DFT results

MgAl<sub>2</sub>B<sub>6</sub> (space group No. 166)
functional: r2SCAN
average volume per atom: 8.7 Å^3/atom

ordered In<sub>1.5</sub>Ga<sub>0.5</sub>O<sub>3</sub> (space group No. 146)
functional: PBEsol
average volume per atom: 11.9 Å^3/atom

PbCdSe<sub>2</sub> (space group No. 166), [0001] axis strained uniaxially by +2%
functional: PET-MAD-S 1.6 (machine-learned potential)
average volume per atom: 26.2 Å^3/atom

WAu<sub>3</sub> (space group No. 194)
functional: PBEsol
average volume per atom: 16.7 Å^3/atom

Cu<sub>4</sub>HgO<sub>5</sub> (space group No. 87)
functional: MACE-MPA-0 (machine-learned potential)
average volume per atom: 10.7 Å^3/atom

B2 AuMg (space group No. 221), +0.75% biaxial strain parallel to (001)
functional: HSE06
remark: doubtful: the k-mesh, or the interpolation on it, may be too coarse
average volume per atom: 17.8 Å^3/atom
experiment: unstrained AuMg (Pm-3m): volume 17.31 Å³/atom (diffraction)

InAsS4 (space group I-4)
functional: PBEsol
average volume per atom: 25.1 Å^3/atom

Ti3Mo2Cu (space group P4/mmm)
functional: PBEsol
average volume per atom: 14.9 Å^3/atom

CuMg<sub>2</sub>GaS<sub>4</sub> (space group No. 82)
functional: PET-OMAD-S (machine-learned potential)
average volume per atom: 20.3 Å^3/atom

Sc2Cd (space group Cmcm)
functional: r2SCAN+SOC
average volume per atom: 22.8 Å^3/atom

HgInPSe (space group No. 160)
functional: r2SCAN+SOC
average volume per atom: 27.2 Å^3/atom

ZrAgIn (space group No. 216)
functional: PBEsol
average volume per atom: 22.0 Å^3/atom

ordered GaP<sub>0.25</sub>As<sub>0.25</sub>Sb<sub>0.5</sub> (space group No. 25), [010] axis strained uniaxially by +0.75%
functional: LDA
average volume per atom: 24.3 Å^3/atom

ordered Sc<sub>0.5</sub>In<sub>0.5</sub>N (space group No. 141), +1.5% biaxial strain parallel to (001)
functional: rev-vdW-DF2
average volume per atom: 12.3 Å^3/atom

CuNiO<sub>2</sub> (space group No. 47)
functional: N12
average volume per atom: 8.9 Å^3/atom

Ba<sub>2</sub>TlTaO<sub>6</sub> (space group No. 225)
functional: BEEF-vdW
average volume per atom: 15.6 Å^3/atom

Ca<sub>2</sub>CuAl<sub>7</sub> (space group No. 99)
functional: r2SCAN+SOC
average volume per atom: 19.8 Å^3/atom

LaIn2Al2 (space group I4/mmm)
functional: HSE12s
average volume per atom: 24.4 Å^3/atom

Ni<sub>4</sub>Zn<sub>3</sub>Al (space group No. 139), P = 7.5 GPa
functional: HSE03
average volume per atom: 11.3 Å^3/atom

TaFe<sub>2</sub>Rh (space group No. 139)
functional: r2SCAN
average volume per atom: 13.9 Å^3/atom

Hf2Pt2Se7Te (space group P3m1), at 4 GPa
functional: r2SCAN+rVV10
average volume per atom: 22.0 Å^3/atom

InAl<sub>2</sub>GaAsBi<sub>3</sub> (space group No. 6), P = 1 GPa
functional: LDA
average volume per atom: 29.2 Å^3/atom

HgBiSb (space group No. 156)
functional: HSE06
average volume per atom: 32.1 Å^3/atom

zircon-type LuVO<sub>4</sub> (space group No. 141), +2.4% biaxial strain parallel to (001)
functional: PBEsol
average volume per atom: 13.1 Å^3/atom
experiment: unstrained LuVO4 (I41/amd): volume 12.80 Å³/atom (298 K, diffraction)

LiTlC (space group F-43m)
functional: PET-OMat-S+D3(BJ) (machine-learned potential)
average volume per atom: 14.0 Å^3/atom

MnGa<sub>12</sub> (space group No. 204)
functional: PBEsol
average volume per atom: 15.9 Å^3/atom

BSeF (space group R3m)
functional: rev-vdW-DF2
average volume per atom: 16.1 Å^3/atom

HgMnSeTe (space group No. 156)
functional: PET-OMat-S (machine-learned potential)
remark: not the ground state
average volume per atom: 31.1 Å^3/atom

Ba3SrBi2In2S10 (space group Cm)
functional: PBEsol
average volume per atom: 25.9 Å^3/atom

YCuOS (space group No. 166)
functional: HSE06
average volume per atom: 15.5 Å^3/atom

In<sub>3</sub>NbS<sub>4</sub> (space group No. 217)
functional: PBEsol
average volume per atom: 25.8 Å^3/atom

Sr<sub>2</sub>GeO<sub>4</sub> (space group No. 139), +1% biaxial strain parallel to (001)
functional: r2SCAN
average volume per atom: 13.1 Å^3/atom